- CSi3 (space group P3m1), (11-20) surface, 10.1 Å film: r²SCAN average DOS within approximately ±0.2 eV of the Fermi level 0.106 states/eV per atom
- monoclinic MgHfSi₂O₇ (space group C2, No. 5), copper on the magnesium site, 1-in-4 replacement: HSE (remark: doubtful) calculated largest energy gap near the Fermi level 3.861 eV
- β-MoSi₂ (0001) surface, 4.4 Å thick film: GGA-PBE electron work function 4.18 eV; vs expt.: MoSi2 (I4/mmm): work function 4.73 eV
- L12 Au₃Ni (111) surface, 11.5 Å thick film: GGA-PBE (remark: doubtful) average DOS within approximately ±0.2 eV of the Fermi level 0.695 states/eV per atom
- CdZnTe2 (space group P3m1), (11-20) surface, 6.7 Å film: PBE+D3 ionization potential (IP) 5.44 eV
- HfTiO4 (space group I41/amd), (110) surface, 7.2 Å film: PET-MAD-S 1.6 (machine-learned potential) specific surface energy 1.16 J/m2
- orthorhombic TaMo₂ReS₈ (space group Pmm2, No. 25), neutral sulfur vacancy (site 2 of 4), 24-atom host supercell: r²SCAN calculated largest energy gap near the Fermi level 0.515 eV, calculated highest occupied to lowest unoccupied eigenvalue gap 0.515 eV
- hexagonal AlN (space group P6̄m2, No. 187), 2D sheet, 4-layer stack: rVV10 cleaving energy 0.58 J/m2
- tetragonal MgTaNbO₆ (100) surface (space group P4̄2₁m, No. 113), 4.7 Å thick film: HSE06@PBE ionization potential (IP) 9.18 eV
- hexagonal NbMo₃S₈ (space group P6̄m2, No. 187), neutral molybdenum vacancy (site 1 of 2), 36-atom host supercell: PBE+D3(BJ) average outward breathing displacement of the defect's nearest neighbours 0.061 Å, max. displacement of host atoms 0.113 Å
- B6N3As2P (space group Cm): GGA-PBEsol ΔH_f -0.19 eV per atom
- gamma-MoC (space group P6̄m2, No. 187), neutral nitrogen interstitial defect, 36-atom host supercell, Mo-rich regime: GGA-PBE defect formation energy 3.45 eV
- L21-TiNi₂Al (110) surface, 6.3 Å thick film: GGA-PBE electron work function 4.17 eV
- B1 TaC (001) surface, 11.1 Å thick film: GGA-PBEsol average nearest-neighbour interatomic distance 2.173 Å, film thickness t from the outermost nuclear positions 9.041 Å, separation of the closest pair of atoms 2.097 Å
- NbSSe (space group R3m), sheet, 2 layers: optB88-vdW average DOS within approximately ±0.2 eV of the Fermi level 0.910 states/eV per atom
- orthorhombic ordered Ga₀.₇₅Al₀.₂₅As (space group Amm2, No. 38): GGA-PBE cell length a 4.067 Å, cell length b 8.125 Å, unit-cell edge length c 11.48 Å
- tetragonal Ba₂Sr₄PbSnO₂ (space group P4̄m2, No. 115): PBE+D3 calculated E_g 0.00 eV
- orthorhombic RuNiSi₂ (010) surface (space group Pmn2₁, No. 31), 5.5 Å thick film: GGA-PBE electron work function 4.83 eV
- hexagonal ordered Sn₀.₅Si₀.₅C (101̄0) surface (space group P6₃mc, No. 186), 8.7 Å thick film: GGA-PBE average nearest-neighbour interatomic distance 1.931 Å, film thickness t from the outermost nuclear positions 7.747 Å, separation of the closest pair of atoms 1.740 Å
- tetragonal PdAu (110) surface (space group P4/nmm, No. 129), 8.1 Å thick film: GGA-PBEsol (remark: doubtful: it includes the strain energy of another functional's geometry) specific surface energy 1.61 J/m2
- monoclinic Ge₇Si₅ (space group Cm, No. 8), neutral silicon vacancy (site 1 of 5), 36-atom host supercell, Si-rich regime: GGA-PBE (remark: doubtful: it includes the strain energy of another functional's geometry) defect formation energy 2.25 eV
- tetragonal Hf₅Co₄Ni (space group P4/mmm, No. 123): MS2 average DOS within approximately ±0.4 eV of the Fermi level 0.639 states/eV per atom, spin polarization P close to the Fermi level 39.74 %
- MnP-type NiSi (100) surface (space group Pnma, No. 62), 5.0 Å thick film: DFT-LDA average nearest-neighbour interatomic distance 2.243 Å, film thickness t from the outermost nuclear positions 4.089 Å, separation of the closest pair of atoms 2.227 Å
- monoclinic FeTi₂P₂Cl₂ (space group Cm, No. 8): GGA-PBEsol (remark: doubtful) ΔH_f -0.88 eV per atom
- monoclinic ordered Hf₀.₅Zr₀.₅O₂ (010) surface (space group Pc, No. 7), 10.1 Å thick film: GGA-PBEsol calculated smallest valence-to-conduction band gap at the same k-point 3.523 eV
- trigonal GaAl₂N₃ (space group P3m1, No. 156), neutral aluminum on the gallium site, biaxially strained by +2% in the (0001) plane ({111} in cubic notation), cell of 24 atoms: r²SCAN calculated largest energy gap near the Fermi level 3.382 eV, calculated highest occupied to lowest unoccupied eigenvalue gap 3.382 eV; vs expt.: GaAl2N3 (alloy, P63mc): band gap 4.87 eV (film, optical transmittance and reflectance)
- PtPdSi2 (space group Pmn21): GGA-PBEsol cell length a 3.539 Å, cell length b 5.553 Å, unit-cell edge length c 5.993 Å, ρ 10.09 g/cm³, average nearest-neighbour interatomic distance 2.425 Å, separation of the closest pair of atoms 2.416 Å
- hexagonal ordered Ge₀.₂₅Si₀.₇₅ (space group P6̄m2, No. 187), phosphorus on the silicon site (site 3 of 3), doped with 16.7% phosphorus: GGA-PBEsol calculated highest occupied to lowest unoccupied eigenvalue gap 0.000 eV
- Mg2Bi (space group Amm2), (010) surface, 3.5 Å film: GGA-PBEsol average DOS within approximately ±0.2 eV of the Fermi level 0.275 states/eV per atom
- trigonal GeSi₅C₅Sn (space group P3m1, No. 156), neutral carbon vacancy (site 3 of 5), 36-atom host supercell: GGA-PBEsol average outward breathing displacement of the defect's nearest neighbours -0.134 Å, max. displacement of host atoms 0.763 Å
- orthorhombic CoNiSi₂ (010) surface (space group Pmc2₁, No. 26), 17.5 Å thick film: r²SCAN electron work function 4.17 eV
- hexagonal ordered Hf₀.₅Zr₀.₅N (112̄0) surface (space group P6̄m2, No. 187), 9.5 Å thick film: GGA-PBE average DOS within approximately ±0.2 eV of the Fermi level 0.510 states/eV per atom